{"compound": "MgB3C", "space_group": "P4/mbm, No. 127", "system": "no spin", "method": "DFT-r2SCAN", "density [g/cm³]": 2.55, "cohesive energy [eV/atom]": 5.56, "states at Fermi level [per eV per atom]": 0.12}
{"compound": "Co3NiO3F2", "space_group": "P3m1, No. 156", "method": "r2SCAN+rVV10", "largest atomic moment [μB]": 2.54, "magnetisation [T]": 0.13, "lead of parallel spins over the best other order [meV per magnetic atom]": -93}
{"compound": "MoMn2O5", "space_group": "I41/amd, No. 141", "method": "r2SCAN+U", "largest altermagnetic splitting [eV]": 0.16, "mean altermagnetic splitting [eV]": 0.041, "lead of the best altermagnetic order over the best other [meV per magnetic atom]": 2.9}
{"compound": "lutetium oxide hydroxide (LuO(OH))", "space_group": "Pnma, No. 62", "method": "DFT-HSE06", "calculated least direct gap [eV]": 5.58}
{"compound": "ZrFe2P2", "space_group": "I4/mmm", "method": "DFT-r2SCAN", "density [g/cm³]": 6.98, "cohesive energy [eV/atom]": 5.15, "states at Fermi level [per eV per atom]": 0.363}
{"compound": "BiMnO3", "space_group": "P21/c", "method": "r2SCAN+U", "formation energy [eV per atom]": -1.67}
{"compound": "CoSiP", "space_group": "Pmn21, No. 31", "method": "DFT-PBE", "density [g/cm³]": 5.00, "energy above competing phases [meV/atom]": 119, "cohesive energy [eV/atom]": 4.76, "states at Fermi level [per eV per atom]": 0.40}
{"compound": "ThGeF8", "space_group": "Cmcm, No. 63", "method": "r2SCAN+rVV10", "formation energy [eV per atom]": -3.54}
{"compound": "MnNiSe3", "space_group": "P21/c, No. 14", "method": "r2SCAN+rVV10", "density [g/cm³]": 5.71, "cohesive energy [eV/atom]": 3.69}
{"compound": "vanadium oxide dichloride (VOCl2)", "space_group": "C2/c, No. 15", "method": "r2SCAN+U+rVV10", "calculated band gap [eV]": 1.89}
{"compound": "NiCaC2", "space_group": "P1, No. 1", "method": "DFT-PBE", "formation energy [eV per atom]": -0.18}
{"compound": "V2MnO5", "space_group": "Cc, No. 9", "method": "PBE+U", "density [g/cm³]": 4.49}
{"compound": "HgO", "space_group": "P4122", "method": "DFT-HSE06", "calculated band gap [eV]": 2.67, "expt.": "HgO (Pnma): band gap = 2.2 eV (at an unstated temperature)"}
{"compound": "YBS3", "space_group": "Pna21", "method": "DFT-r2SCAN", "density [g/cm³]": 3.38, "energy above competing phases [meV/atom]": 24, "cohesive energy [eV/atom]": 5.26}
{"compound": "CaCdO2", "space_group": "Pmmm", "method": "DFT-HSE06", "calculated least direct gap [eV]": 2.74, "density [g/cm³]": 5.73, "energy above competing phases [meV/atom]": 8, "expt.": "Cd0.5Ca0.5O (alloy, Fm-3m): optical gap = 2.83 eV"}
{"compound": "Be2B2O5", "space_group": "C2/c", "method": "DFT-r2SCAN", "formation energy [eV per atom]": -2.70}
{"compound": "Pd3Y4", "space_group": "C2/m, No. 12", "method": "DFT-r2SCAN", "volume [Å³ per atom]": 24.0}
{"compound": "AuLi2Br3", "space_group": "R-3m, No. 166", "method": "r2SCAN+rVV10", "net magnetic moment [μB per atom]": 0.00}
{"compound": "RuSr2NaO6", "space_group": "P21/c, No. 14", "method": "DFT-PBE", "volume [Å³ per atom]": 13.8}
{"compound": "Nb3Ta", "space_group": "Pm-3n, No. 223", "method": "DFT-r2SCAN", "volume [Å³ per atom]": 18.5}
{"compound": "Ag12Te5S2", "space_group": "P6/mmm, No. 191", "method": "DFT-PBE", "volume [Å³ per atom]": 23.2}
{"compound": "TaNi2Ba3O9", "space_group": "Cm, No. 8", "method": "r2SCAN+U", "remark": "the magnetic order is undecided", "net magnetic moment [μB per atom]": 0.07}
{"compound": "shandite-type Sn2Co3S2", "method": "DFT-PBE", "volume [Å³ per atom]": 15.8, "expt.": "volume = 15.54 Å³/atom (diffraction)"}
{"compound": "ScCsSe2", "space_group": "R-3m, No. 166", "method": "DFT-PBE", "volume [Å³ per atom]": 29.7}
{"compound": "TaFeB", "space_group": "P-62m", "method": "DFT-r2SCAN", "largest atomic moment [μB]": 1.64, "magnetisation [T]": 0.12, "size of the spin polarisation at Fermi level [%]": 28, "lead of parallel spins over the best other order [meV per magnetic atom]": -107}
{"compound": "Ni2PbBaO6", "space_group": "P312, No. 149", "method": "DFT-r2SCAN", "remark": "the magnetic order is undecided", "net magnetic moment [μB per atom]": 0.20}
{"compound": "PdMnTe4", "space_group": "C2/m, No. 12", "method": "r2SCAN+rVV10", "density [g/cm³]": 7.33, "energy above competing phases [meV/atom]": 22, "cohesive energy [eV/atom]": 3.34, "states at Fermi level [per eV per atom]": 0.39}
{"compound": "CeRb2Cl6", "space_group": "P-3m1, No. 164", "method": "DFT-HSE06", "calculated least direct gap [eV]": 3.15}
{"compound": "rhombohedral perovskite cesium triiodogermanate", "method": "r2SCAN+rVV10", "net magnetic moment [μB per atom]": 0.00}
{"compound": "Hg2Na", "space_group": "P6/mmm, No. 191", "method": "DFT-PBE", "net magnetic moment [μB per atom]": 0.00}
{"compound": "BaSnB2O6", "space_group": "P63/m, No. 176", "method": "DFT-r2SCAN", "calculated least direct gap [eV]": 4.60}
{"compound": "GaY2As", "space_group": "Pmmn, No. 59", "method": "DFT-r2SCAN", "formation energy [eV per atom]": -1.28}